First-principles data

Q: What does GGA-PBEsol give for orthorhombic YF3?
A: The calculated band gap is 7.91 eV.

Q: What does revPBE give for pyrochlore Nd2Zr2O7?
A: The ΔEf is -3.27 eV atom⁻¹.
As measured, Nd2Zr2O7 (Fd-3m) has a formation enthalpy of -4122 kJ/mol (298 K).

Task: estimate the r²SCAN result for AlB2-type UB2.
Answer: magnetization M 0.41 μB per atom

Q: What does r2SCAN+D3 give for orthorhombic Sr2(VO)3(SeO3)5 (space group Pnma, no. 62)?
A: The calculated lowest direct bandgap is 1.85 eV.

Task: estimate the optB88-vdW result for huntite-type GdFe3(BO3)4.
Answer: lattice parameter along the a axis 9.623 Å and c-axis lattice parameter 7.615 Å
When GdFe3(BO3)4 (R32) is measured, a = 9.52, c = 7.544 Å (trigonal huntite type, single crystal, 293 K, hexagonal setting, single-crystal X-ray diffraction).

Task: estimate the optB86b-vdW result for Cu3Au-type PtCu3.
Answer: ΔEf -0.14 eV atom⁻¹
In experiments on PtCu3 (Pm-3m), the formation enthalpy is -43.19 kJ/mol (powder, direct synthesis calorimetry).

Task: estimate the r2SCANh result for HgCl (space group I4/mmm) (remark: the highest of several in any direction).
Answer: LO phonon frequency at Γ 289 cm-1

Q: What does GGA-PBE give for tetragonal Sr2ZnSn2OS6 (space group P-421m, no. 113)?
A: The lattice parameter along the a axis is 9.779 Å and the c-axis lattice parameter is 6.411 Å.
Experiment gives Sr2ZnSn2OS6 (P-421m) a = 9.664, c = 6.33 Å (tetragonal).

Task: estimate the r2SCAN0 result for orthorhombic CsSc(SeO3)2 (space group Pnma, no. 62).
Answer: lattice parameter along the a axis 17.555 Å, b-axis length 5.597 Å and c-axis lattice parameter 7.010 Å
When it is measured, a = 17.48, b = 5.604, c = 6.992 Å (298 K, diffraction, on the paper's own axes).

Task: estimate the B3LYP result for CsCl-type ZrRu.
Answer: ΔEf -0.93 eV atom⁻¹
Measurements on it find a formation enthalpy of -137 kJ/mol (calorimetry).

Task: estimate the r2SCANh result for BaGd2CuO5 (space group Pnma).
Answer: ΔEf -2.93 eV atom⁻¹

Task: estimate the GGA-PBE result for NaCl-type RbI (remark: without LO-TO splitting).
Answer: highest Γ-point phonon frequency 65 cm-1
Experimentally, RbI (Fm-3m) has a highest zone-centre phonon of 76 cm⁻¹ (film, far-infrared transmission).

Task: estimate the HSEsol result for triclinic CsCuS6 (space group P-1, no. 2).
Answer: lattice parameter along the a axis 7.174 Å, b-axis length 10.761 Å, c-axis lattice parameter 11.113 Å, α 74.85 degrees, lattice parameter β 85.58 degrees and γ 78.16 degrees

Q: What does BEEF-vdW give for 1T-ZrSe2 (space group P-3m1, no. 164)?
A: The ΔEf is -1.34 eV atom⁻¹.

Task: estimate the r²SCAN result for cubic YbTe (space group Fm-3m, no. 225).
Answer: lattice parameter along the a axis 6.274 Å
In the lab, it shows a = 6.361 Å (NaCl type, 298 K).

Q: What does r2SCAN+D4 give for hexagonal CrH (space group P63/mmc) (remark: in its own antiferromagnetic order)?
A: The magnetization M is 0.00 μB per atom.